Calculated properties

Task: estimate the r2SCAN meta-GGA result for MnZrAs (space group Pnma).
Answer: magnetic moment 0.0 Bohr magnetons per atom

Task: estimate the r2SCAN meta-GGA result for NbTlSe2 (space group P-6m2).
Answer: magnetic moment 0.0 Bohr magnetons per atom

Task: estimate the r2SCAN meta-GGA result for ReCr2Mg3O8 (space group P-4m2).
Answer: magnetic moment 0.0 Bohr magnetons per atom

Q: What does DFT (PBE) give for LiNdSb2 (space group P4/nmm) (remark: 4f moments left out)?
A: The magnetic moment is 0.0 Bohr magnetons per atom.

Q: What does DFT (PBE) give for Ir3LuB2 (space group P6/mmm)?
A: The magnetic moment is 0.0 Bohr magnetons per atom.

Task: estimate the r2SCAN+rVV10 result for AgLi3Ge (space group P6_3/mmc).
Answer: magnetic moment 0.0 Bohr magnetons per atom

In the lab, OsNiBa2O6 (P-3m1) shows a saturation moment per atom of 0.071 μB (powder, 5 K, SQUID isothermal magnetization).
Q: What does r2SCAN meta-GGA give for OsNiBa2O6 (space group P6_3mc)?
A: The magnetic moment is 0.4 Bohr magnetons per atom.

In experiments on Cr2MnS4 (spinel, Fd-3m), the saturation moment per atom is 0.181 μB (4.2 K, at 10 kOe).
Task: estimate the r2SCAN meta-GGA result for Cr2MnS4 (space group Pm).
Answer: magnetic moment 1.2 Bohr magnetons per atom

Task: estimate the DFT (PBE) result for PtNi2Fe2 (space group P4/m).
Answer: magnetic moment 1.5 Bohr magnetons per atom

Task: estimate the r2SCAN meta-GGA result for AgSb (space group P63/mmc).
Answer: magnetic moment 0.0 Bohr magnetons per atom

Q: What does r2SCAN meta-GGA give for HfSrO3 (space group Imma)?
A: The magnetic moment is 0.0 Bohr magnetons per atom.

Task: estimate the r2SCAN+rVV10 result for Hg2CuAsSe4 (space group Cmc2_1).
Answer: magnetic moment 0.0 Bohr magnetons per atom

Task: estimate the r2SCAN meta-GGA result for Cr3K4O6Cl7 (space group C2/m).
Answer: magnetic moment 0.1 Bohr magnetons per atom

Q: What does r2SCAN meta-GGA give for Tl2Hg4Rh3 (space group I4/mcm)?
A: The magnetic moment is 0.0 Bohr magnetons per atom.

Q: What does r2SCAN meta-GGA give for Ni3CrB5 (space group Cmcm)?
A: The magnetic moment is 0.0 Bohr magnetons per atom.

Q: What does r2SCAN+rVV10 give for VFe3GeTe2 (space group P63/mmc)?
A: The magnetic moment is 0.7 Bohr magnetons per atom.